Computed values

According to DFT (r2SCAN), Ge₂N₂O [Cmc2₁, No. 36] has an energy separation ΔE to the next valence band of 0.13 eV.
At the r²SCAN shifted to the HSE06 gap level, ClHORa [Pnma, No. 62] shows an absorption threshold for vertical transitions at α = 1 μm⁻¹ of 6.21 eV, a calculated absorption onset energy minus bandgap of 0.04 eV, an absorption threshold for vertical transitions at α = 10 μm⁻¹ of 7.27 eV, a linear absorption coefficient (direct transitions, 589 nm) of 0.00 per μm and an ideal solar cell efficiency η (thickness L = 0.5 μm, direct absorption) of 0.0 %.
At the hybrid DFT (HSE06) level, clinopyroxene CaCoO₆Si₂ shows a largest magnitude of the magnetisation integrated over one Co-centred atomic sphere of 2.64 μB. Measurements on CaCoO6Si2 (C2/c) find an ordered moment of 3.3 μB (for Co, neutron powder diffraction).
At the r²SCAN+rVV10 level, C₇H₈AuBrN₂ [P1̄, No. 2] shows an E_hull of 343 meV per atom, an E_coh per atom of 4.55 eV per atom, a theoretical density of 3.12 g/cm³ and a formation energy with SOC of 0.062 eV per atom.
At the DFT (r2SCAN) level, the terbium rhodium germanide TbRhGe₂ [Immm, No. 71] shows an enthalpy of formation of -0.91 eV per atom.
At the DFT (r2SCAN) level, AlB₂H₇O₁₃P₂ [C2/c, No. 15] shows an E_hull of 7 meV per atom, an E_coh per atom of 5.02 eV per atom and a theoretical density of 2.48 g/cm³.
According to DFT (r2SCAN), the Ba-Au-In compound BaAu₂In [Pnma, No. 62] has an unscreened Drude ħω_p of 2.83 eV, a lowest bare plasma energy over all polarisations of 2.04 eV, a lowest plasmon energy of 9.20 eV, a plasmonic figure of merit −ε′/ε″ at 633 nm of 0.32, a fraction of incident sunlight absorbed by an opaque specimen of 41 % and a visible light transmittance of a 10 nm film of 35 %.
According to DFT (r2SCAN), TaPt9Zn2 [P4/mmm] has an enthalpy of formation of -0.55 eV per atom.
According to r²SCAN+rVV10, the rubidium plutonium bromide Rb₂PuBr₄ [C2/m, No. 12] has a magnetic moment on the plutonium atom of 5.46 μB.
According to DFT (r2SCAN), the potassium sodium iridium oxide K₂NaIrO₆ [Fm3̄m, No. 225] has an average electron effective mass of 1.20 m_0.
According to r²SCAN+rVV10, the barium aluminum plutonium sulfide Ba₂AlPuS₅ [Cmc2₁, No. 36] has an electron occupation of the 3p subshell per sulfur atom of 4.9 and a mean energy of the filled sulfur 3p states measured from the valence band edge of -2.88 eV.
According to r²SCAN+rVV10, the rubidium manganese gold sulfide RbMnAuS₂ [Cmme, No. 67] has a modulus of the Mn atomic spin moment with SO coupling of 4.04 μB.
According to r²SCAN+rVV10, the lanthanum chromium carbide LaCrC [P4/nmm, No. 129] has a size of the Cr NMR quadrupolar coupling CQ of 6.94 MHz, a highest ν_NQR(Cr) of 3.47 MHz, an electric field gradient Vzz at C of 0.21 ×10²¹ V/m² and an asymmetry parameter of the electric field gradient at C of 0.00.
According to r²SCAN+rVV10, CsKAu4P2 [I-4m2] has an electron occupation of the 5p subshell per cesium atom of 6.0, a mean energy of the filled cesium 5p states measured from the valence band edge of -9.32 eV, an electron occupation of the 3p subshell per potassium atom of 6.0, a mean energy of the filled potassium 3p states measured from the valence band edge of -15.16 eV, an electron occupation of the 5d subshell per gold atom of 9.6 and a mean energy of the filled gold 5d states measured from the valence band edge of -4.19 eV.
At the r²SCAN+rVV10 level, AsBa₅OSb₂ [Cmc2₁, No. 36] shows an electric field gradient Vzz at As of 19.2 ×10²¹ V/m², an asymmetry parameter of the electric field gradient at As of 0.11, a size of the As NMR quadrupolar coupling CQ of 145 MHz, a highest ν_NQR(As) of 72.5 MHz, an electric field gradient Vzz at O of -2.45 ×10²¹ V/m² and an asymmetry parameter of the electric field gradient at O of 0.39.
According to DFT (r2SCAN), Ra2LaRuO6 [Fm-3m] has an E_hull of 0.0 meV per atom, an E_coh per atom of 5.63 eV per atom, a theoretical density of 8.09 g/cm³ and a formation energy with SOC of -2.606 eV per atom.